When C2NH8Br (No. 11) is calculated with evGW@r2SCAN, the theoretical maximum bandgap in the neighbourhood of the Fermi energy is 8.527 eV and the theoretical E_LUMO − E_HOMO is 8.527 eV.
We ran EV93 on delafossite AgAlO2 (No. 166) and found that its theoretical maximum bandgap in the neighbourhood of the Fermi energy is 1.680 eV and its theoretical E_LUMO − E_HOMO is 1.680 eV. Experimentally, it has an optical gap of 3.6 eV (powder, diffuse reflectance).
We ran r2SCAN+D3(BJ) on In substituting for Zn in Ba2ZnNAs (P21/m) (1 in 8) and found that its theoretical maximum bandgap in the neighbourhood of the Fermi energy is 0.701 eV and its theoretical E_LUMO − E_HOMO is 0.000 eV.
When Ba2ScFeO6 (Fm-3m) is calculated with PBEsol (remark: not the ground state), the theoretical maximum bandgap in the neighbourhood of the Fermi energy is 0.211 eV and the theoretical E_LUMO − E_HOMO is 0.211 eV.
We ran HSE06+D3(BJ) on a neutral Cl-on-Br antisite in BrCl (Cmcm) (32-atom cell) and found that its theoretical maximum bandgap in the neighbourhood of the Fermi energy is 2.993 eV and its theoretical E_LUMO − E_HOMO is 2.993 eV.
When BeCd3S4 (No. 215) is calculated with DD-RSH-CAM, the theoretical maximum bandgap in the neighbourhood of the Fermi energy is 3.240 eV and the theoretical E_LUMO − E_HOMO is 3.240 eV.
We ran HSE06@PBE on a neutral vacancy on the Te sublattice (site 2 of 3) in a sheet of ordered Sb2Se0.5Te2.5 (20-atom cell) and found that its theoretical maximum bandgap in the neighbourhood of the Fermi energy is 0.421 eV and its theoretical E_LUMO − E_HOMO is 0.421 eV.
When a neutral Se-on-Sb antisite (site 2 of 3) in ScSb3Se6 (P1) (30-atom cell) is calculated with HSE06+D3(BJ), the theoretical maximum bandgap in the neighbourhood of the Fermi energy is 0.286 eV and the theoretical E_LUMO − E_HOMO is 0.000 eV.
When cubic perovskite TlMnCl3 (Pm-3m) is calculated with N12, the theoretical maximum bandgap in the neighbourhood of the Fermi energy is 2.108 eV and the theoretical E_LUMO − E_HOMO is 2.108 eV.
We ran CAM-B3LYP on ZnInAlTe4 (No. 82) and found that its theoretical maximum bandgap in the neighbourhood of the Fermi energy is 4.545 eV and its theoretical E_LUMO − E_HOMO is 4.545 eV.
When a Se-on-O substitution in spinel ZnGa2O4 (No. 227) (1 in 16) is calculated with LDA, the theoretical maximum bandgap in the neighbourhood of the Fermi energy is 0.931 eV and the theoretical E_LUMO − E_HOMO is 0.931 eV.
When BaCo2F6 (No. 162) is calculated with HSE06, the theoretical maximum bandgap in the neighbourhood of the Fermi energy is 5.081 eV, the theoretical E_LUMO − E_HOMO is 5.081 eV and the highest spin magnetic moment among all atomic sites is 2.742 μB.
When a Cr-on-Y substitution in YVO4 (No. 141) (1 in 8) is calculated with HSE06, the theoretical maximum bandgap in the neighbourhood of the Fermi energy is 4.215 eV, the theoretical E_LUMO − E_HOMO is 4.215 eV, the total spin magnetic moment of the cell is 3 μB and the highest spin magnetic moment among all atomic sites is 2.651 μB. Experiment gives undoped YVO4 (zircon, I41/amd) a band gap of 3.8 eV (single crystal, optical absorption and reflectance).
When a neutral vacancy on the Te sublattice (4-fold site) in SrScCuTe3 (No. 11) (24-atom cell) is calculated with HSE03, the theoretical maximum bandgap in the neighbourhood of the Fermi energy is 0.883 eV and the theoretical E_LUMO − E_HOMO is 0.883 eV.
When a Be-on-Mg substitution in MgB4 (No. 62) (1 in 8) is calculated with HISS, the theoretical maximum bandgap in the neighbourhood of the Fermi energy is 0.669 eV and the theoretical E_LUMO − E_HOMO is 0.669 eV.
When ScGaAl2N4 (No. 65) is calculated with mBEEF, the theoretical maximum bandgap in the neighbourhood of the Fermi energy is 2.740 eV and the theoretical E_LUMO − E_HOMO is 2.740 eV.